First-principles data

1. HfTa3CN3 [No. 221]: PBEsol lowest zone-centre optic mode frequency (negative when imaginary) 106.0 cm⁻¹
2. Mg2AlGaAs2O2 [No. 7]: MACE-MPA-0 (machine-learned potential) polycrystalline shear modulus in the Voigt-Reuss-Hill approximation 25.47 GPa, Young's modulus (Voigt–Reuss–Hill average) 68.31 GPa, maximum zone-centre vibrational frequency of the computational cell 544.2 cm⁻¹, energy relative to the composition-weighted average of MgGaAsO and MgAlAsO in their Pca21 forms 1.003 meV per atom, Voigt-Reuss-Hill Poisson ratio ν_VRH 0.341, polycrystalline longitudinal sound velocity 5.189 km/s
3. YGaF6 [Fm-3m]: r2SCAN (remark: doubtful) orientationally averaged effective hole mass (harmonic average) 3.884 m₀
4. NaZnCdAlSe3S [No. 1]: MACE-MPA-0 (machine-learned potential) polycrystalline shear modulus in the Voigt-Reuss-Hill approximation 13.92 GPa, Young's modulus (Voigt–Reuss–Hill average) 37.46 GPa, maximum zone-centre vibrational frequency of the computational cell 390.8 cm⁻¹, energy relative to the composition-weighted average of NaCd2AlSe3S and NaZn2AlSe3S in their Cm forms -2.420 meV per atom, Voigt-Reuss-Hill Poisson ratio ν_VRH 0.346, polycrystalline longitudinal sound velocity 3.856 km/s
5. GeBiTe3 [No. 148], +4.5% [1-100] uniaxial strain: HSE06+D3(BJ) (remark: without LO-TO splitting) highest Γ-point phonon frequency 302 cm⁻¹
6. NbMoRu [No. 129]: SevenNet-l3i5 (machine-learned potential) compression modulus 220 GPa
7. SrSc2S4 [I422]: rev-vdW-DF2 V/N 26 Å³ per atom; vs expt.: SrSc2S4 (Pnma): volume = 21.44 Å³/atom (diffraction)
8. ZrRuAl2 [No. 216]: vdW-DF-cx (remark: doubtful: it includes the strain energy of another functional's geometry) formation energy -0.5 eV/atom
9. Zr6PtCu [No. 200]: PBEsol (remark: doubtful) ρ(300 K) 84 μΩ cm
10. ScHfV2P2 [I4mm]: HSE06 V/N 15 Å³ per atom
11. RhCu3 [No. 47], using the AuCu3 cell parameters: HSE06 magnetic moment per atom 0.2 μB/atom
12. Ru2PtAl3 [P4/mmm]: rMS-RPBEl D(E) averaged from about 0.2 eV below to about 0.2 eV above EF 0.434 states/eV per atom
13. BaLa2SnO6 [No. 146]: r2SCAN density 6.188 g/cc, mean distance to the closest neighbouring atom 2.204 Å, unit-cell parameter a 6.101 Å, unit-cell edge length c 15.73 Å, Ba-site bond length averaged over the 6 nearest neighbours 2.708 Å
14. RbNaPtH2 [No. 160]: r2SCAN lowest zone-centre optic mode frequency (negative when imaginary) 40.59 cm⁻¹, direction-averaged optical dielectric constant 3.567, zero-frequency electronic refractive index (directional average) 1.889, refractive index difference ne − no -0.260
15. Rh2Cu3 [No. 166], +1% equibiaxial strain in (0001): HSE03 D(E) averaged from about 0.2 eV below to about 0.2 eV above EF 0.667 states/eV per atom, E_strained − E_unstrained 2.680 meV per atom, mean in-plane stress (negative in compression) 3.254 GPa
16. LaFe2In2B [No. 123]: PBEsol+DMFT largest local d moment surviving at long times in the paramagnet 0.820 μ_B, largest equal-time local magnetic moment of any d shell 1.915 μ_B, mass enhancement factor 2.002
17. ZrNiSi [No. 12]: PBEsol D(E) averaged from about 0.2 eV below to about 0.2 eV above EF 0.761 states/eV per atom, polycrystalline shear modulus in the Voigt-Reuss-Hill approximation 71.23 GPa, Young's modulus (Voigt–Reuss–Hill average) 188.1 GPa, free-carrier plasma energy averaged over all directions 3.422 eV, ⟨ρλ⟩ (orientational average) 12.61 10⁻¹⁶ Ω m², Voigt-Reuss-Hill Poisson ratio ν_VRH 0.320
18. FrK3Br4 [No. 65], using the FrRb3Br4 cell parameters: r²SCAN+D3(BJ)+SOC theoretical band-gap energy 4.4 eV
19. TaNi2Ga [No. 123]: PET-OMat-S (machine-learned potential) (remark: without LO-TO splitting) highest Γ-point phonon frequency 227 cm⁻¹
20. thiogallate-type CdAl2S4: PBEsol polycrystalline shear modulus in the Voigt-Reuss-Hill approximation 22.27 GPa, Young's modulus (Voigt–Reuss–Hill average) 56.54 GPa, C11 59.82 GPa, C12 27.19 GPa, C13 34.40 GPa, C33 56.69 GPa
21. K2AlO2F [No. 164]: PET-OMat-S (machine-learned potential) C44 48.44 GPa, Voigt-Reuss-Hill Poisson ratio ν_VRH 0.279, polycrystalline longitudinal sound velocity 6.719 km/s, isotropic aggregate VS 3.718 km/s, ΘD (elastic) 521.2 K
22. GaAl4N2Sb3 [No. 119]: PBEsol (remark: without LO-TO splitting) highest Γ-point phonon frequency 527 cm⁻¹
23. Mg3YPd4 [No. 123]: MS2 (remark: doubtful: it includes the strain energy of another functional's geometry) formation energy -0.7 eV/atom
24. MgZnO2 [R3m]: PBEsol unit-cell parameter a 3.229 Å, unit-cell edge length c 31.50 Å, density 4.264 g/cc, mean distance to the closest neighbouring atom 1.971 Å, shortest Zn nearest-neighbour distance 1.969 Å, first-shell Zn bond distance (max.) 1.980 Å